DFT results

| formula | space group | case | measured | functional | remark | result |
|---|---|---|---|---|---|---|
| Li2KI3 | P-4m2 | pressurized to 4 GPa | - | r2SCAN | - | lowest optical phonon frequency at Γ (imaginary shown as negative) 30.15 cm^-1; relative permittivity εr (electronic contribution, averaged over directions) 3.379; polarization-averaged long-wavelength refractive index 1.838; ne − no 0.015 |
| Na2BaO2 | P-3m1 | - | - | PBEsol | - | heat of formation -1.8 eV/atom |
| Hg2CuSbS4 | I-42m | - | - | PBEsol | doubtful: the cell is unstable against strain in DFT | C11 77.08 GPa; C12 60.89 GPa; C13 57.06 GPa; C33 66.08 GPa; C44 -5.20 GPa |
| Cd2Zr2Zn | I4/mmm | cell parameters taken from Mg2Zr2Zn | - | PBEsol | - | ab-plane electron-phonon resistivity at room temperature 20.70 μΩ cm; 300 K lattice-scattering resistivity along c 66.47 μΩ cm; electron-phonon coupling constant λ 0.415; electron mean free path (EMFP) at room temperature 6.244 nm |
| SrLaPt2Ga2 | P-3m1 | - | - | PBEsol | - | electronic density of states near the Fermi level (within about 0.2 eV) 0.601 states/eV per atom; G_Hill 21.40 GPa; Young's modulus (Voigt–Reuss–Hill average) 58.72 GPa; C11 134.5 GPa; C12 96.82 GPa; C13 55.64 GPa |
| Hf6Ga2C | P4/mmm | - | - | MACE-MPA-0 (machine-learned potential) | without LO-TO splitting | highest optical phonon frequency at Γ 362 cm^-1 |
| Na2AuCoO4 | Cm | (100)-plane biaxial strain: +1.5% | - | r2SCAN+rVV10 | - | magnetic moment per atom 0.0 μB per atom |
| Ba2RuInO6 | Fm-3m | - | - | r2SCAN+D3(BJ)-ATM | not the ground state | calculated band-gap energy 1.1 eV |
| ZrPd2Sn | Fm-3m | - | a = 6.561 Å (cubic MnCu2Al-type full Heusler, 300 K, powder XRD) | r2SCAN | - | lattice constant a 6.593 Å; calculated density 9.801 g cm⁻³; average nearest-neighbor distance 2.855 Å |
| orthorhombic Cu2GeSe3 | - | (001)-plane biaxial strain: +1% | - | HSE06 | - | strain energy per atom 1.044 meV atom⁻¹; average in-plane stress (tensile positive) 0.761 GPa |
| BeMg3S4 | I-42m | - | - | r2SCAN | - | lattice constant a 5.483 Å; c-axis lattice parameter 10.84 Å; calculated density 2.142 g cm⁻³; average nearest-neighbor distance 2.260 Å |
| Li2SiF6 | P-31m | cell parameters taken from Li2TiF6 | - | TM | - | calculated Eg^dir 8.015 eV |
| ordered Ba0.5Sr0.5GeO3 | Fm-3m | - | - | rigid-ion Morse (force field) | - | lowest optical phonon frequency at Γ (imaginary shown as negative) 149.8 cm^-1 |
| YNbO4 | P2/c | - | YNbO4 (C2/c): band gap = 4.1 eV | DSH | - | calculated band-gap energy 5.9 eV |
| Na2SnH6 | Fm-3m | - | - | PET-OMat-S (machine-learned potential) | - | heat of formation 0.1 eV/atom |
| NbSi3C4 | P3m1 | - | - | optB88-vdW | doubtful: it includes the strain energy of another functional's geometry | heat of formation -0.1 eV/atom |